DFT results

## Nd₄InSbS₉ [P4₃2₁2]
PBE0 results
remark: 4f levels left out
calculated band gap: 3.83 eV
experimental value: Nd4InSbS9 (tetragonal): band gap = 2.12 eV

## chalcopyrite CuAlTe₂, on the r2SCAN+rVV10 structure
LAK results
calculated band gap: 1.83 eV
experimental value: band gap = 2.06 eV (chalcopyrite, 300 K)

## scheelite ZrGeO₄
HSE06+D3 results
calculated band gap: 5.93 eV

## α-NaSbS₂, on the r2SCAN structure
r2SCANh results
calculated band gap: 1.65 eV
experimental value: optical gap = 1.73 eV (at room temperature, by diffuse reflectance, on a powder)

## Ni₃TeO₆ [R3]
B3LYP results
calculated band gap: 3.46 eV
experimental value: optical gap = 2.6 eV (roughly, the onset of strong interband transitions, at 4.2 and 300 K, from optical transmittance, on a single crystal)

## Ag₂In₂GeSe₆ [Cc], on the r2SCAN+rVV10 structure
B3LYP results
calculated band gap: 1.64 eV
experimental value: optical gap = 1.59 eV (single crystal, 200 K)

## TlGaTe₂ [I4/mcm]
HSEsol results
calculated band gap: 0.76 eV
experimental value: band gap = 0.84 eV (thermal gap from electrical transport)

## HgCl₂ [Pnma]
HSE06, corrected for spin-orbit coupling results
remark: it relaxed far from the starting structure
calculated band gap: 4.42 eV
experimental value: optical gap = 4.45 eV (300 K, optical absorption edge)

## BiCu₃S₃ [P2₁2₁2₁]
r2SCANh results
calculated band gap: 1.63 eV
experimental value: optical gap = 1.2 eV (direct forbidden Tauc fit, optical absorption)

## TlHgCl₃ [Pnma], on the r2SCAN+rVV10 structure
TASK results
calculated band gap: 3.43 eV
experimental value: band gap = 2.74 eV (single crystal, 292 K, optical absorption edge)

## Tl2S [R3], on the r2SCAN+rVV10 structure
HSE06 with spin-orbit coupling results
calculated band gap: 1.20 eV
experimental value: band gap = 1.12 eV (anti-CdI2-type superstructure, optical absorption)

## CsBi₃Se₅ [Pnma], on the r2SCAN+rVV10 structure
LC-ωPBE results
calculated band gap: 5.39 eV

## In₄(P₂S₆)₃ [P2₁/c], on the r2SCAN+rVV10 structure
G0W0@r2SCAN results
calculated band gap: 2.89 eV

## Ba₅Nb₄O₁₅ [P3̄m1]
B3LYP results
calculated band gap: 4.52 eV
experimental value: band gap = 3.85 eV (layered perovskite)

## MnPSe₃ [R3̄], on the r2SCAN+rVV10 structure
TASK results
calculated band gap: 2.24 eV
experimental value: band gap = 2.29 eV (295 K, optical transmission)

## HgIn₂Se₄ [I4̄], on the r2SCAN+rVV10 structure
G0W0@r2SCAN results
calculated band gap: 1.64 eV
experimental value: band gap = 1.45 eV